{"formula": "tetragonal Sr2Cu2CoO2Se2", "sg": "#139", "xc": "SevenNet-l3i5 (machine-learned potential)", "volume [A^3/atom]": 17.1, "observed": "volume = 16.72 Å³/atom (298 K, diffraction)"}
{"formula": "γ′-NbCo3", "case": "-1.6% uniaxial strain along [001]", "xc": "N12", "volume [A^3/atom]": 11.5}